First-principles data

NbAlO$_{4}$ (space group P$\bar{4}$m2, No. 115), at 10 gigapascals
functional: GGA-PBE
cell parameter a: 3.363 angstrom
lattice constant c: 5.074 angstrom
volumetric mass density: 5.320 g/cc
mean nearest-neighbour (NN) spacing: 1.895 angstrom
shortest O–X distance (X in the first shell): 1.892 angstrom
longest O–X distance (X = first-shell neighbor): 1.899 angstrom

Hg$_{6}$Si$_{2}$O$_{7}$ (space group C2/m, No. 12), +1% biaxial strain parallel to (010)
functional: GGA-PBEsol
average volume per atom: 16.9 Å³ per atom
lab value: unstrained Hg6Si2O7 (C2/m): volume 16.74 Å³/atom (diffraction)

Ga$_{2}$B$_{4}$N$_{5}$As (space group P3m1, No. 156)
functional: PBE+D3(BJ)
average volume per atom: 10.8 Å³ per atom

Mg2SnGeO6 (space group Cm), -1.5% biaxial strain in the (100) plane, other dimensions held
functional: WC
computed E$_{gap}$: 0.35 eV

MoW$_{2}$O$_{9}$ (space group Cmmm, No. 65), +1.12% shear, axes [001] and [100]
functional: GGA-PBEsol
remark: doubtful: the gap is so narrow that the bands may be inverted
reciprocal of the direction-averaged inverse hole effective mass: 1.862 m0

Si (space group P6$_{3}$/mmc, No. 194)
functional: PET-OMAD-S (machine-learned potential)
remark: without LO-TO splitting
ω$_{max}$(Γ): 260 cm⁻¹
lab value: Si (diamond, Fd-3m): highest zone-centre phonon 520.2 cm⁻¹ (single crystal, 298 K, Raman scattering)

ZrCu (space group Cm, No. 8), +1% biaxial strain parallel to (001)
functional: GGA-PBEsol
density of states within about 0.2 eV of the Fermi energy: 0.990 states/eV per atom

TiVTa$_{2}$Si$_{4}$ (space group Pmm2, No. 25), +4.5% shear, axes [010] and [001]
functional: DFT-LDA
computed E$_{gap}$: 0.00 eV

CuAu-ordered Ga$_{2}$PAs, uniaxial strain ∥ [001]: +1%, transverse dimensions constant
functional: GGA-PBEsol
remark: doubtful
average electronic part of the relative permittivity: 12.46

CrNiO$_{4}$ (space group Cmcm, No. 63)
functional: DFT-LDA
maximum atom-resolved spin moment: 1.002 μB

SnV$_{3}$Nb$_{3}$Ge (space group Pmm2, No. 25)
functional: GGA-PBE
density of states within about 0.2 eV of the Fermi energy: 1.346 states/eV per atom

γ-GaSe (space group R3m), -1% biaxial strain in the (0001) plane
functional: PBE+D3(BJ)
remark: doubtful
average electronic part of the relative permittivity: 7.947
n$_{avg}$ (long-wavelength limit, mean over directions): 2.819
lab value: unstrained GaSe (phase not stated): electronic permittivity 6.55, refractive index 3 (at 514 nm, coarsely rounded value)

Al$_{4}$CuRu (space group I422, No. 97), uniaxial strain ∥ [110]: +1%, transverse dimensions constant
functional: GGA-PBE
computed E$_{gap}$: 0.00 eV

AuInO (space group P4/mmm, No. 123)
functional: GGA-PBE
remark: doubtful: the cell is unstable against strain in DFT
C11: 73.89 GPa
C12: 87.34 GPa
C13: 76.19 GPa
C33: 84.96 GPa
C44: -4.04 GPa

Ta3Nb3CN5 (space group Cm), -0.8% biaxial strain in the (001) plane
functional: GGA-PBEsol
cell parameter a: 12.03 angstrom
cell parameter along the b axis: 2.950 angstrom
lattice constant c: 7.559 angstrom
volumetric mass density: 12.02 g/cc
mean nearest-neighbour (NN) spacing: 2.175 angstrom
shortest N–X distance (X in the first shell): 2.158 angstrom

Sn$_{3}$Ga$_{4}$Si (space group I$\bar{4}$2m, No. 121)
functional: GGA-PBEsol
average volume per atom: 21.1 Å³ per atom

Ta2N2PCl (space group Pc), +1% biaxial strain in the (010) plane
functional: PET-MAD-S 1.6 (machine-learned potential)
average volume per atom: 14.5 Å³ per atom

RbCs$_{2}$I$_{3}$ (space group I4/mmm, No. 139)
functional: HSE06@PBE
computed minimum direct energy gap: 4.700 eV

VSrN$_{2}$ (space group P4/nmm, No. 129), at 20 gigapascals
functional: r²SCAN
density of states within about 0.2 eV of the Fermi energy: 0.641 states/eV per atom

InTe (space group R3m, No. 160), +1.2% biaxial strain parallel to (0001)
functional: PBE+D3(BJ)
E(ε) − E(0): 1.476 meV/atom
avg. in-plane stress (+ = tension): 0.683 GPa

In$_{3}$P$_{2}$As (space group P3m1, No. 156)
functional: MACE-MPA-0 (machine-learned potential)
bulk elastic modulus: 63 GPa

szomolnokite (H2FeSO5) (space group C2/c), +0.75% shear strain between [100] and [010]
functional: GGA-PBEsol
remark: not the ground state
magnetic moment per atom: 0.44 Bohr magnetons per atom

GaInPAs (space group R3m, No. 160), (0001) in-plane biaxial strain of +1.5%, no out-of-plane cell relaxation
functional: MACE-MPA-0 (machine-learned potential)
remark: without LO-TO splitting
ω$_{max}$(Γ): 317 cm⁻¹

rock-salt ScN (space group Fm$\bar{3}$m, No. 225), +1.5% strain applied along the [001] axis
functional: optB88-vdW
average volume per atom: 11.5 Å³ per atom
lab value: unstrained ScN (Fm-3m): volume 10.94 Å³/atom (diffraction)